YbAu2In4 (P21/m): calculated and measured properties

Volume: calculated: r2SCAN+rVV10 22.43 Å³/atom; r2SCAN meta-GGA 22.87 Å³/atom | experiment: 22.67 Å³/atom (293 K, diffraction)